Simulation summary

compound  space group  system  measured  theory  volume [Å³ per atom]
Sc4IrAg2Zn  R-3m  at 12 GPa  -  r2SCAN  17.0
Zn2SeO  P-4m2  -  -  PBEsol+U  15.2
YUO4  I41/amd  -  -  r2SCAN  12.6
LaPdSi2  Cmcm  (001) biaxial strain, ε = +0.75%  -  r2SCAN  19.9
MgAg2GeTe4  C2  -  -  PET-OMAD-S (machine-learned potential)  31.2
ordered Mo0.5W0.5Co2Ni  Cmmm  (010) biaxial strain, ε = +2.4%  -  HSE06  11.5
D022 niobium trialuminide  I4/mmm  (110) biaxial strain, ε = +1%  -  revTPSS  16.0
Hf2TiGeO8  Cmmm  -  -  MACE-MPA-0 (machine-learned potential)  11.5
sodium aluminum double tungstate  P-3m1  -  -  r2SCAN  13.9
Ba3Ti2O7  Imm2  -1% biaxial strain in the (010) plane  -  r2SCAN  14.2
MgHgS2  C2/c  -  -  SCAN+rVV10  21.8
rutile WO2  P42/mnm  -1% biaxial strain in the (100) plane  unstrained WO2 (P21/c): volume 11.09 Å³/atom (diffraction)  r2SCAN  11.0
Ir4N  Pm-3m  -  -  LDA  12.8
Pb3Ge5Se2Te6  Cm  uniaxially strained by +0.5% along [100]  -  PET-OMat-S (machine-learned potential)  30.3
Sc5Sb  Cmmm  under 0.5 GPa  -  PBEsol  22.2
RuIr3  Pm-3m  -  -  MS-B86bl  13.8
HfZr2Ni4Ge4  Immm  -1% uniaxial strain along [100]  -  HSE06  14.8
Sb2Se2Te  R-3m  uniaxially strained by -2% along [11-20]  unstrained Sb2Se2Te (R3m): volume 28.79 Å³/atom (diffraction)  rVV10  29.8
Ca3CdO  Pm-3m  -  -  r2SCAN+rVV10  22.8
Mg2GeO4  I-42d  -  Mg2GeO4 (Fd-3m): volume 10.01 Å³/atom (diffraction)  SevenNet-l3i5 (machine-learned potential)  12.5
Zn2HgSe2Te  Cm  -  -  PBEsol  26.1
Na2InScSe4  I-4  -  -  r2SCAN  30.3
Ce3LuTe2SeS  Pm  -  -  PBEsol  25.8
Na2NiO2  Immm  (100) biaxial strain, ε = -0.5%  unstrained Na2NiO2 (Cmc21): volume 11.84 Å³/atom (diffraction)  MACE-MPA-0 (machine-learned potential)  13.3
Lu6O3N2  C2/m  +0.75% biaxial strain in the (100) plane  -  PET-MAD-S 1.6 (machine-learned potential)  14.7
WPO4F  C2/c  (001) biaxial strain, ε = -1%  -  r2SCAN  13.1
YGe2  C2/m  -  -  PET-OMAD-S (machine-learned potential)  21.2
Mo2Cr3  I4/mmm  -  -  SevenNet-0 (machine-learned potential)  13.4
1T-platinum disulphide  P-3m1  -  volume 18.26 Å³/atom (diffraction)  rev-vdW-DF2  18.1
Pd3PtCu4  P4/mmm  P4/mmm ordering, 33% unlike pairs  -  r2SCAN+SOC  13.2
TiInBr6  R-3  -  -  PBEsol  27.6
V6CrGe  Pm-3  uniaxially strained by -1.2% along [001]  -  MACE-MPA-0 (machine-learned potential)  12.8